Al3Mo13 in No. 38; r2SCAN; volume: 15.5 A^3/atom
HfZrTaNbSn2 in Aem2; PBEsol; heat of formation: -0.37 eV per atom
CrMoSi2C4 in No. 156; PBEsol; crystal density: 4.771 g cm⁻³; avg. NN distance r_NN: 1.905 Å; cell parameter a: 3.124 Å; c-axis lattice parameter: 20.77 Å; mean Cr-site bond distance (CN = 4): 1.896 Å
CuCd2AlTe4 in I-42m; LAK (remark: doubtful: it includes the strain energy of another functional's geometry); heat of formation: -0.49 eV per atom
Cd2Ge2PAs3 in No. 5; TASK; calculated energy band gap: 0.80 eV
Zn2Al3 in No. 164; PET-OMAD-S (machine-learned potential); elastic stiffness coefficient c11: 69.65 GPa; elastic stiffness coefficient c12: 98.38 GPa; elastic stiffness coefficient c13: 52.81 GPa; elastic stiffness coefficient c33: 86.92 GPa; elastic stiffness coefficient c44: -1.07 GPa
MnFeIr2Co2In2 in P-4m2, P-4m2 order with 67% unlike pairs; vdW-DF2; calculated energy band gap: 0.00 eV
Zr3GeO8 in No. 121, strained +3.6% in shear between [001] and [110]; PET-OMat-S (machine-learned potential); strain energy: 1.259 meV per atom; shear stress τ: 0.972 GPa
Al4As3Sb in No. 160; PET-MAD-S 1.6 (machine-learned potential); elastic stiffness coefficient c44: 32.48 GPa; ν_H: 0.261; theoretical Vickers hardness (H_v, empirical model): 5.416 GPa; v_L (polycrystal): 5.362 km s⁻¹; shear sound speed (polycrystalline): 3.051 km s⁻¹; Θ_D (elastic): 347.8 K
chalcopyrite ZnGeAs2 in No. 122, biaxially strained by +1% in the (100) plane; HSE06; volume: 23.0 A^3/atom [measured: unstrained ZnGeAs2 (I-42d): volume 22.40 Å³/atom (diffraction)]
InAl4N2P3 in I-4m2; HSE06 (remark: doubtful); calculated energy band gap: 0.28 eV
Co8P8Te5Se3 in No. 1; GLLB-SC; calculated energy band gap: 0.48 eV